Simulation summary

ordered Sn0.125Si0.875C [R3m], Ga_Si (site 5 of 7), 4.76% Ga by DFT (PBE) -> a 3.162 Å, cell parameter along the c axis 62.48 Å, mean distance between the dopant and its 4 nearest neighbours 2.020 Å, relative change in volume per atom 0.759 %
Pt2Co2Cu11Ni [I4/mmm] by EAM (force field) -> G_VRH 58.31 GPa, VRH Young's modulus 155.3 GPa, highest zone-center phonon frequency of the computed cell 290.2 1/cm, mixing energy relative to PtCoNi6 and PtCoCu6 in the P4/mmm structure 4.208 meV per atom, Hill-averaged Poisson ratio 0.331, polycrystalline longitudinal elastic wave velocity v_l 4.520 km/s
GaB3Sb2P2 [Cmm2] by WC -> bulk modulus B 106 GPa
WVS4 [P-6m2], Fe substituting for W, 1 in 4 by vdW-DF-cx -> electronic density of states near the Fermi level (within about 0.4 eV) 0.515 states/eV per atom, spin polarization around the Fermi energy 13.29 %, cell spin magnetic moment 2.575 μB, largest local spin magnetic moment μ_spin 1.245 μB
bcc chromium, neutral V_Cr, 32-atom cell, from the pure elements by rev-vdW-DF2 (remark: doubtful: it includes the strain energy of another functional's geometry) -> energy of formation 2.83 eV [lab value: Cr (Im-3m): vacancy formation energy = 2 eV (give or take 0.2, from 296 to 2,049 K, by positron annihilation)]
WMoGeSi3 [P4mm], Sb_Ge, 1 in 4 by r2SCAN+rVV10 (remark: doubtful: it includes the strain energy of another functional's geometry) -> substitution energy E_sub 1.57 eV
GeSSe [P2/m] by PBE+D3(BJ) -> volume per atom 20.9 Å^3/atom
Ga4C3 [R-3m], (11-20) face, 6.7 Å film by DFT (PBEsol) -> ionization potential 4.22 eV
ordered AlP0.5As0.5 [Pm] by HSEsol -> theoretical energy band gap 1.96 eV
TaMo3N4 [C2/m], (010) surface, 7.2 Å film by DFT (PBEsol) -> workfunction 4.06 eV
Ba2LaTaO6 [R-3], neutral V_Ba, 30-atom cell by DFT (r2SCAN) -> cell spin magnetic moment 2 μB, largest local spin magnetic moment μ_spin 0.277 μB
rutile HfO2 [P42/mnm], (001) surface, 14.6 Å film by SevenNet-0 (machine-learned potential) -> specific surface energy 1.80 J/m2
WMoS4 [Pmmn], sheet, 3 layers by PBE+D3(BJ) -> theoretical minimum direct energy gap 1.563 eV [lab value: bulk WMoS4 (alloy, P63/mmc): smallest direct gap = 1.85 eV (photoluminescence)]
manganese antimonide (MnSb) [P63/mmc], (11-20) face, 4.0 Å film by DFT (PBEsol) -> workfunction 4.53 eV
vacancy-ordered double perovskite rubidium hexaiodoplatinate, Te_I, 1 in 24 by DFT (PBEsol) -> relative change in volume per atom -2.955 %
CdZn2STe2 [Cm], neutral Te vacancy (next to 2 Cd and 2 Zn), 36-atom cell, from the pure elements by PET-OMat-S (machine-learned potential) -> energy of formation 1.97 eV
zinc-blende AlAs [F-43m], P substituting for As, 1 in 16 by DFT (PBE) -> a 5.719 Å, mean distance between the dopant and its 4 nearest neighbours 2.408 Å, relative change in volume per atom -0.771 %
orthorhombic NaO4Cl [Cmcm] by SCAN -> formation enthalpy -0.71 eV atom⁻¹ [lab value: formation enthalpy = -382.8 kJ/mol (298 K)]
FeIn2S4 [I41/amd], N substituting for S, 1 in 16 by DFT (PBEsol) -> electronic density of states near the Fermi level (within about 0.4 eV) 0.369 states/eV per atom, spin polarization around the Fermi energy -76.58 %, cell spin magnetic moment 17 μB
aluminum (Al), film, in (110) orientation,, about 7 Å thick by DFT (PBEsol) -> a 2.838 Å, b 4.014 Å, mean NN distance 2.772 Å, distance between the outermost atomic planes 5.515 Å
NiAs-type magnesium telluride, (10-10) face, 18.1 Å film by DFT (r2SCAN) -> specific surface energy 0.48 J/m2
4H-silicon carbide, (10-10) face, 8.0 Å film, hydrogen-capped by PBEsol+D3(BJ) -> ionization potential 4.90 eV
TiPtSi2 [P21/m] by PET-OMAD-S (machine-learned potential) -> minimum optical phonon frequency ω_min at the Γ point (imaginary modes negative) 102.2 1/cm
Hf4CN2 [I4/mmm], (100) face, 6.7 Å film by DFT (r2SCAN) -> electronic density of states near the Fermi level (within about 0.2 eV) 0.438 states/eV per atom
SrAuSi3 [I4mm], neutral V_Sr, 25-atom cell, from the pure elements by RPBE (remark: doubtful: it includes the strain energy of another functional's geometry) -> energy of formation 3.08 eV
Mo2S3Se [Pm], sheet, 1 layer by rev-vdW-DF2 (remark: doubtful) -> electron affinity χ 4.09 eV
RuCo3Si8 [Cmmm] by DFT (PBEsol) -> theoretical energy band gap 0.00 eV
NaLi3H4 [Pm-3m] by DFT (r2SCAN) -> a 4.273 Å
ordered In0.5Ga0.5Te [P63mc] by r2SCAN+D3(BJ) -> volume per atom 33.2 Å^3/atom
ordered Hf0.75Zr0.25N [Pm-3m] by DFT (r2SCAN) -> electronic density of states near the Fermi level (within about 0.4 eV) 0.289 states/eV per atom
Sb4Se3Te3 [Pm], sheet, 1 layer by PBEsol+D3 (remark: doubtful) -> electron affinity χ 4.53 eV
AuAg3In2 [Pm] by DFT (r2SCAN) -> volume per atom 18.9 Å^3/atom